DFT (r2SCAN) predicts that TaW3N4 (Cmm2) has an electronic DOS in a window of about ±0.2 eV centered on the Fermi energy of 0.439 states/eV per atom.
OFR2 gives GaAgSc2 (Fm-3m) a Fermi velocity averaged over the Fermi surface of 3.108 10⁵ m/s.
hybrid DFT (HSE06) gives SrCsSb (P4/nmm) a calculated band-gap energy of 1.9 eV.
r2SCAN+SOC predicts that Re4Nb (I4/mmm) has a ΔEf of 0.1 eV/atom.
DFT-PBEsol predicts that Mo4CoNb (Cmm2) (+2.4% biaxial strain in the (001) plane) has a lowest zone-center optical phonon frequency (negative if imaginary) of -59.72 cm-1.
MACE-MPA-0 (machine-learned potential) predicts that ZnLiCsO2 (P3m1) has a lowest zone-center optical phonon frequency (negative if imaginary) of 59.63 cm-1.
MACE-MPA-0 (machine-learned potential) predicts that In5PSb4 (R3m) (+1.5% biaxial strain in the (0001) plane) has a lowest zone-center optical phonon frequency (negative if imaginary) of 26.00 cm-1.
DFT (r2SCAN) predicts that Ga5Sc4Si3 (Cm) has a volume per atom of 18 Å3/atom.
PBEsol+D3(BJ) gives Al5GaP3As3 (P3m1) a calculated band-gap energy of 1.4 eV.
hybrid DFT (HSE06) predicts that TlBiS2 (thallium bismuth sulfide) (R3m) has a lowest zone-center optical phonon frequency (negative if imaginary) of 35.99 cm-1.
DFT (r2SCAN) predicts that MoCo5 (Cmmm) (on the lattice of MoPd5) (remark: doubtful; without LO-TO splitting) has a highest Γ-point phonon frequency of 162 cm-1.
In experiments on InVO4 (Cmcm), the highest zone-centre phonon is 918 cm⁻¹ (Raman). hybrid DFT (HSE06) gives InVO4 (indium vanadate) (I41/a) (remark: without LO-TO splitting) a highest Γ-point phonon frequency of 864 cm-1.
DFT-PBEsol gives AuAgNb (P63/mmc) a volume per atom of 17 Å3/atom.
SevenNet-0 (machine-learned potential) gives Zn2Sr3K (P4mm) an elastic stiffness constant C44 of 4.66 GPa, a polycrystalline Poisson's ratio ν (Hill average) of 0.293, a longitudinal acoustic velocity (polycrystalline average) of 2.826 km s⁻¹, a polycrystalline shear wave velocity of 1.528 km s⁻¹ and an elastic-constant Debye temperature TD of 147.4 K.
DFT (LDA) gives Li2InAlSe2S2 (C2) an E_mix (ref. Li2InAlSe4 and Li2InAlS4, both I-4) of 3.049 meV atom⁻¹.
DFT (r2SCAN) predicts that GaIn2NaF6 (Fm-3m) has a me* of 0.47 m₀.